Computed values

At the DFT-LDA level, a 2D slab of MoSeTe shows a vacuum work function of 4.87 eV.
According to MACE-MPA-0 (machine-learned potential), L10 PtZn (P4/mmm) (-3.6% biaxial strain in the (001) plane) (remark: without LO-TO splitting) has a highest optical phonon frequency at Γ of 187 1/cm.
According to DFT (PBEsol), GeSiO4 (P-421m) (+1.5% uniaxial strain along [001]) has a min. optical phonon freq. at Γ (imag. as negative) of 190.3 1/cm, a direction-averaged optical dielectric constant of 3.942, a static refractive index n(0) averaged over directions of 1.985 and a signed birefringence (n_ε − n_ω) of 0.079.
According to SCAN, SrPb (Cmcm, no. 63) (remark: doubtful: it includes the strain energy of another functional's geometry) has a heat of formation of -0.76 eV atom⁻¹.
According to DFT (PBE), Ga3B3N5As (Cm, no. 8) (remark: doubtful) has a directionally averaged hole effective mass (harmonic mean) of 0.391 m_0.
At the DFT (PBEsol) level, Fe3Co2Ni (Cmmm) (+3% uniaxial strain along [100]) shows a magnetic moment per atom of 2.04 μB/atom.
At the PBE+D3(BJ) level, a 2D slab of Sb2Te3 (biaxially strained in plane by -0.5%) shows an ionization potential (IP) of 4.85 eV.
According to DFT (r2SCAN), Ta2WMoSi8 (Cmm2) has a calculated bandgap energy of 0.00 eV.
At the SevenNet-0 (machine-learned potential) level, Cd2SeSO8 (Pm, no. 6) shows a heat of formation of -1.14 eV atom⁻¹.
At the rigid-ion Morse (force field) level, Mg2SnGeO6 (R3, no. 146) shows a C44 of 57.78 GPa, a polycrystalline Poisson's ratio ν (Hill average) of 0.294, a longitudinal sound speed in the polycrystalline material of 7.187 km/s, a S-wave velocity of the polycrystalline material of 3.885 km/s and a Debye temperature derived from elastic moduli of 586.5 K.
At the DFT (PBE) level, In2GaAlN4 (Fmm2, no. 42) shows a calculated bandgap energy of 0.73 eV.
At the GFN1-xTB (tight binding) level, ordered Sn0.25Si0.75 (P3m1, no. 156) (uniaxial [11-20] strain of -1.6%) shows a min. optical phonon freq. at Γ (imag. as negative) of 53.75 1/cm.
When SnTe (Fm-3m) at ambient pressure is measured, the volume is 31.45 Å³/atom (diffraction). According to MACE-MPA-0 (machine-learned potential), rock-salt SnTe (Fm-3m) (at 3 GPa) has a cell volume per atom of 30.5 A^3/atom.
According to rSCAN, ordered Sn0.5Ge0.125Si0.375 (Pmm2, no. 25) (+1.2% equibiaxial strain in (010)) has a cell volume per atom of 28.1 A^3/atom.
At the DFT (PBEsol) level, a 2D slab of Hf3SnSe2S6 (biaxially strained in plane by +3%) shows a vacuum work function of 6.41 eV.
At the r²SCAN+SOC level, zinc-blende Sn0.5Ge0.5 (remark: doubtful) shows a mean density of states in a window of roughly ±0.2 eV centred on E_F of 0.016 states/eV per atom.
According to PET-OMat-S (machine-learned potential), Co3PtSi8 (C2/m, no. 12) has a cell volume per atom of 13.6 A^3/atom.
Measurements on MgO (rocksalt, Fm-3m) find a highest zone-centre phonon of 396 cm⁻¹ (single crystal, 300 K, infrared spectroscopic ellipsometry). At the DFT-LDA level, SOD-MgO (remark: without LO-TO splitting) shows a highest optical phonon frequency at Γ of 712 1/cm.
At the DFT (PBE) level, NiCuCd4 (P6_222, no. 180) shows a maximum site-projected spin moment of 0.000 μ_B.
At the PBE+D3(BJ) level, Br2Cl3F3 (Cm, no. 8) (biaxially strained by +2.25% in the (001) plane, cell otherwise fixed) shows an average nearest-neighbour interatomic distance of 2.090 Å, a shortest Br–X distance (X in the first shell) of 1.854 Å and a d_max from Br to its first coordination shell of 2.576 Å.
According to rVV10, Ti3AlN4 (R-3m, no. 166) (remark: doubtful: it includes the strain energy of another functional's geometry) has a heat of formation of -1.60 eV atom⁻¹.
Experiment gives unstrained Fe2As (P4/nmm) a volume of 13.10 Å³/atom (diffraction). At the DFT (PBE) level, tetragonal Fe2As (P4/nmm, no. 129) (+1.5% equibiaxial strain in (001)) shows a cell volume per atom of 13.2 A^3/atom.
At the DFT (r2SCAN) level, cubic Ba2BiTaO6 (uniaxial [111] strain of +1%) shows an electron band mass of 0.74 m_0.
According to GFN1-xTB (tight binding), Ga2Al5As7 (C2, no. 5) (C2 atomic arrangement with 48% mixed pairs) has a bulk elastic modulus of 64 GPa.
At the DFT (r2SCAN) level, Y2Pd2Pb (P4/mbm, no. 127) (uniaxial [001] strain of +1%) (remark: doubtful) shows a mean density of states in a window of roughly ±0.2 eV centred on E_F of 0.497 states/eV per atom.
At the rev-vdW-DF2 level, beta-ZrNI (-1% equibiaxial strain in (0001)) shows a cell volume per atom of 21.0 A^3/atom.
At the PET-OMat-S (machine-learned potential) level, K2TlIn (F-43m, no. 216) shows a shear modulus (VRH average) of 3.19 GPa, an E_VRH of 8.85 GPa, a C11 of 18.86 GPa, a C12 of 10.51 GPa, a C44 of 2.66 GPa and a polycrystalline Poisson's ratio ν (Hill average) of 0.389.
At the DFT (r2SCAN) level, YSc4AlN6 (Cm, no. 8) shows a heat of formation of -1.92 eV atom⁻¹.
According to DFT (PBE), SrCaFeNbO6 (F-43m) has a maximum site-projected spin moment of 2.446 μ_B.
According to PBE+D3(BJ), In2SbCl (Pmn2_1, no. 31) (+2% axial strain along [010] at fixed cross-section) has a calculated smallest direct gap of 0.489 eV.
According to PBE+D3, InAlO3 (P6_3/mmc, no. 194) has an electron band mass of 0.26 m_0.
At the DFT-LDA level, CsO3Cl (Pmn21) shows an electron band mass of 1.32 m_0.